Task: estimate the PET-OMAD-S (machine-learned potential) result for Ti2Pt6Cu3Ag (Cm).
Answer: average volume per atom 14.2 A^3/atom

Task: estimate the HSE12s result for PdCoIn4 (P4/mmm).
Answer: theoretical E_gap 0.00 eV

Task: estimate the SCAN result for Mg2CdS2Se (Cmc2_1).
Answer: theoretical Eg (direct) 2.886 eV

Task: estimate the GGA-PBEsol result for TlF3 (Pnma).
Answer: average volume per atom 12.6 A^3/atom
When it is measured, the volume is 12.25 Å³/atom (diffraction).

Task: estimate the SevenNet-l3i5 (machine-learned potential) result for Ti4Co5Ag(110) surface (P4/mmm) (d_slab = 8.4 Å).
Answer: surface formation energy 1.61 J/m²

Task: estimate the GGA-PBEsol result for SrRuRhSi2 (I-4m2).
Answer: C33 117.5 GPa, C44 74.87 GPa, Voigt-Reuss-Hill Poisson ratio ν_VRH 0.209, polycrystalline longitudinal sound velocity 5.519 km s⁻¹, speed of sound (shear waves, polycrystal) 3.349 km s⁻¹ and ΘD (elastic) 423.6 K

Task: estimate the optB86b-vdW result for YAgS2(001) surface (P-42_1m) (d_slab = 12.2 Å).
Answer: conduction band minimum below the vacuum level 3.74 eV

Q: What does r²SCAN give for TiS2 (P63mc)?
A: The theoretical E_gap is 0.20 eV.
Measurements on TiS2 (1T, P-3m1) find a band gap of 0.17 eV.

Task: estimate the GGA-PBEsol result for a neutral silicon-site vacancy (VSi) in SrRhGe2Si (I4mm) (45-atom host supercell).
Answer: average DOS within approximately ±0.4 eV of the Fermi level 0.383 states/eV per atom

Q: What does r²SCAN give for gold substituting for mercury (AuHg) (10-fold site) in Ba3Hg10In (C2/m) (1/20 substitution)?
A: The substitution energy is -0.17 eV.

Task: estimate the GGA-PBEsol result for LaY5N6 (C2/m).
Answer: VRH shear modulus G 113.0 GPa, Hill-averaged Young's modulus 275.3 GPa, Voigt-Reuss-Hill Poisson ratio ν_VRH 0.217, polycrystalline longitudinal sound velocity 7.120 km s⁻¹, speed of sound (shear waves, polycrystal) 4.278 km s⁻¹ and ΘD (elastic) 571.8 K

Task: estimate the LDA result for an ultrathin sheet of ordered PtS1.5Se0.5 (C2/m) (2 ML).
Answer: ionisation energy 5.93 eV

Task: estimate the r²SCAN result for neutral copper on the tungsten site (CuW) (12-fold site) in W2RuCuAl4 (Pmm2) (32-atom cell, chemical potentials of the pure elements).
Answer: formation enthalpy -0.14 eV

Task: estimate the HSE12s result for LaAg2Al2(100) surface (I4/mmm) (d_slab = 6.7 Å).
Answer: average DOS within approximately ±0.2 eV of the Fermi level 0.623 states/eV per atom

Q: What does r²SCAN give for neutral lithium in an interstitial position (Li_{i}) in Ga4NAs3 (Amm2) (32-atom cell, chemical potentials of the pure elements)?
A: The formation enthalpy is -1.09 eV.

Q: What does GGA-PBEsol give for BaLaTe2 (R-3m)?
A: The average volume per atom is 36.4 A^3/atom.